DFT results

Within PBEsol, a (101)-oriented ZnPt₅ surface (P4/mmm, no. 123) (10.7 Å film) is found to have a calculated electronic band gap of 0.0 eV.

MgYbGe (Pnma, no. 62) was studied in PBEsol, where its calculated electronic band gap equals 0.0 eV.

Measurements on bulk AlAu2 (phase not stated) find a band gap of 0 eV (metallic, no gap). a (101)-oriented MoSi2-type AlAu₂ surface (9.3 Å film) was studied in r²SCAN+SOC, where its calculated electronic band gap equals 0.0 eV.

The (11-20) surface of Ca2SnTe3 (P-3m1) (4.5 Å film) was studied in HISS, where its calculated electronic band gap equals 2.9 eV.

Within HSE12, a (001)-oriented YbCsI₃ surface (Pnma, no. 62) (8.3 Å film) (remark: 4f levels left out) is found to have a calculated electronic band gap of 5.1 eV.

a (10-10)-oriented NbTa₂P₃ surface (R32, no. 155) (9.9 Å film) was studied in TM, where its calculated electronic band gap equals 0.0 eV.

When bulk Se (hexagonal, P3121) is measured, the band gap is 1.74 eV (300 K). a (110)-oriented Se surface (Cmcm, no. 63) (8.7 Å film) was studied in HSE06, where its calculated electronic band gap equals 0.0 eV.

In experiments on K2CsSb (Fm-3m), the band gap is 1.0 eV (cubic, AlCu2Mn type, p-type). bialkali antimonide K₂CsSb was studied in HSEsol, where its calculated electronic band gap equals 1.4 eV.

Within r2SCAN, the (110) surface of Ir8Cu (I4/mmm) (11.4 Å film) is found to have a calculated electronic band gap of 0.0 eV.

The (110) surface of Cs2Ga2As2O (C2/m) (3.8 Å film) was studied in HISS+SOC, where its calculated electronic band gap equals 2.2 eV.

In experiments on GdNbO4 (C2/c), the optical gap is 4.93 eV (from a fit that allows for excitons, at an unstated temperature, by diffuse reflectance, on a powder). Within HSE06, the (001) surface of GdNbO4 (I41/a) (5.5 Å film) is found to have a calculated electronic band gap of 5.7 eV.

Within LDA, GaZnIr₂ (P4/mmm, no. 123) is found to have a calculated electronic band gap of 0.0 eV.

Within HSE06+D3(BJ), Ga₅In₃Se₄S₄ (Pm, no. 6) is found to have a calculated electronic band gap of 1.8 eV.

Within r²SCAN+SOC, a (11-20)-oriented Nb₄B₂SnGe surface (P-6m2, no. 187) (8.2 Å film) is found to have a calculated electronic band gap of 0.0 eV.

Within GW (G₀W₀@r²SCAN), a (010)-oriented InZnNO surface (Pmc2₁, no. 26) (5.8 Å film) (remark: doubtful: the cells may differ in a second way, such as a distortion that only some of them made, so their differences needn't come from the stated change) is found to have a calculated electronic band gap of 2.4 eV.

a (001)-oriented GaPd₆Ca₂ surface (C2/m, no. 12) (11.7 Å film) was studied in HSE06, where its calculated electronic band gap equals 0.0 eV.

a (100)-oriented OsK₂CsO₄ surface (I-4m2, no. 119) (12.8 Å film) was studied in r2SCAN, where its calculated electronic band gap equals 0.2 eV.

The (100) surface of Pd2InSb (P21/c) (7.9 Å film) was studied in r2SCAN, where its calculated electronic band gap equals 0.0 eV.

Within r2SCAN, FeMn₅C₂ (Pmn2₁, no. 31) is found to have a calculated electronic band gap of 0.0 eV.

IrPdW₆ (Pm-3, no. 200) was studied in PBEsol+DMFT, where its calculated electronic band gap equals 0.0 eV.

a (110)-oriented MoNb₈ surface (I4/mmm, no. 139) (13.8 Å film) was studied in HSE06, where its calculated electronic band gap equals 0.0 eV.

The (010) surface of K2AgAuS2 (C2/m) (6.3 Å film) was studied in TM, where its calculated electronic band gap equals 2.2 eV.

Within r2SCAN, Mg₂PbBa₃F₁₂ (Amm2, no. 38) is found to have a calculated electronic band gap of 6.3 eV.

Within HSE06, a (110)-oriented NiPt₂Co surface (Pmm2, no. 25) (6.5 Å film) is found to have a calculated electronic band gap of 0.0 eV.